| crystal | symmetry | system | functional | remark | result | experiment |
|---|---|---|---|---|---|---|
| Na₂ScCrSe₄ | P2/m | ↑↑ spin arrangement | PBEsol | - | largest spin moment on one atom 2.931 μB | - |
| Cr₃Au₅ | Cmmm | (001) plane strained biaxially by -3% | PET-OMat-S (machine-learned potential) | not the ground state | energy relative to the unstrained cell 15.71 meV/atom; mean in-plane stress, positive in tension -5.118 GPa | - |
| Nb₁₆CuPt | Cmmm | (010) plane strained biaxially by +2.4%, remaining dimensions unchanged | r2SCAN | - | density of states within about 0.4 eV of the Fermi level 1.015 states/eV per atom; energy relative to the unstrained cell 23.45 meV/atom; mean in-plane stress, positive in tension 8.332 GPa | - |
| Mo₂Ir₃Ni₃ | P6̄m2 | - | HSE06 | doubtful: it includes the strain energy of another functional's geometry | formation energy -0.2 eV per atom | - |
| TaTi₃C₂Si₂ | Pmm2 | - | rSCAN | - | density of states within about 0.2 eV of the Fermi level 0.512 states/eV per atom | - |
| Ca₂Ir₃As₄ | P4mm | - | mBEEF | - | formation energy -0.7 eV per atom | - |
| Ag₄Al₃GaTe₈ | Cm | -4.5% [001] uniaxial strain | AM05 | - | calculated band gap 0.0 eV | - |
| La₂PdNiSn₂ | P6̄m2 | - | PET-OMat-S (machine-learned potential) | doubtful: it relaxed to a cell whose proportions differ from the given one's by over 8% | volume 25 Å³ per atom | - |
| C₉H₉ClN₂O₂ | P1̄ | (001) plane strained biaxially by +1.6% | r2SCAN+D3(BJ) | - | volume 10 Å³ per atom | unstrained C9H9ClN2O2 (P-1): volume = 10.20 Å³/atom (298 K, diffraction) |
| RbNbI5Cl | P1 | - | mTASK | - | calculated band gap 1.3 eV | - |
| BaTeBr | Immm | - | LDA | doubtful: it includes the strain energy of another functional's geometry | formation energy -1.8 eV per atom | - |
| MgLa2CrO6 | R-3 | -1.6% biaxial strain in the (0001) plane | WC | - | magnetic moment 0.2 μB per atom | - |
| Y₂Mn₂Ga₂B | C2/m | (100) plane strained biaxially by +0.5% | PET-OMAD-S (machine-learned potential) | - | volume 16 Å³ per atom | - |
| Ba₂HfSe₄ | P2₁/m | +1.12% [100]/[010] shear strain | MACE-MPA-0 (machine-learned potential) | - | energy relative to the unstrained cell -0.095 meV/atom; shear stress -0.063 GPa | - |
| Cs₂ReF₆ | P3̄m1 | - | LDA | - | magnetic moment 0.3 μB per atom | - |
| stannite-type Cu₂ZnGeS₄ | - | - | PET-MAD-S 1.6 (machine-learned potential) | - | volume 19 Å³ per atom | - |
| SnTiBr₆ | C2/m | - | HSE06+D3 | - | volume 32 Å³ per atom | - |
| ordered Ba₀.₅Sr₀.₅Cd | R3m | - | r2SCAN | - | density 4.386 g/cm³; mean distance to the nearest neighbour 3.225 Å; lattice constant a 5.030 Å; lattice constant c 23.31 Å; mean distance from the Cd site to its 3 nearest neighbours 2.904 Å | - |
| LaMoO₄ | I4₁/amd | in the unit cell of GdMoO₄ | r2SCAN | - | magnetic moment 0.2 μB per atom | - |
| LaY₂Co₄Pb₂ | C2/m | - | TASK | doubtful: the average over energy may be far from the value at the Fermi level itself, and can even change the other way | density of states within about 0.2 eV of the Fermi level 0.569 states/eV per atom | - |
| CaAl₂S₄ | I422 | +1.6% axial strain along [100] at fixed cross-section | PBEsol | - | lowest optical phonon at the zone centre (negative if imaginary) 70.78 cm⁻¹; mean electronic relative permittivity 5.202; long-wavelength refractive index (mean over directions) 2.281 | - |
| HfSn₂TiS₈ | C2/m | - | WC | - | volume 22 Å³ per atom | - |
| MgSbAlTe₄ | I4̄ | - | HSE06 | - | calculated band gap 0.6 eV | - |
| Co₂LiSi | Fm3̄m | - | r2SCAN | - | density of states within about 0.2 eV of the Fermi level 0.388 states/eV per atom; mean Fermi velocity 5.390 10⁵ m/s; shear modulus (Hill average) 135.8 GPa; Young's modulus (Hill average) 329.7 GPa; elastic constant C11 354.8 GPa; elastic constant C12 111.0 GPa | - |